First-principles data

Experimentally, KGaSnSe4 (γ, cubic, Pa-3) has a band gap of 2.1 eV. KGaSnSe4 [I222] (at the r2SCAN+rVV10 geometry) was studied in evGW0, where its calculated minimum direct band gap equals 3.52 eV.
Experimentally, GaS (P63/mmc) has a smallest direct gap of 2.83 eV (single crystal, 298 K, peak position, possibly excitonic, reflection peak). Within HSE06+D3, hexagonal gallium monosulfide is found to have a calculated minimum direct band gap of 2.76 eV.
Within HSE, Sr2SnS3F2 [Pnma] (at the r2SCAN geometry) is found to have a calculated minimum direct band gap of 3.21 eV.
When AgGaO2 (Pna21) is measured, the band gap is 2.2 eV (powder). Within revPBE, α-AgGaO2 [R-3m] is found to have a calculated minimum direct band gap of 1.58 eV.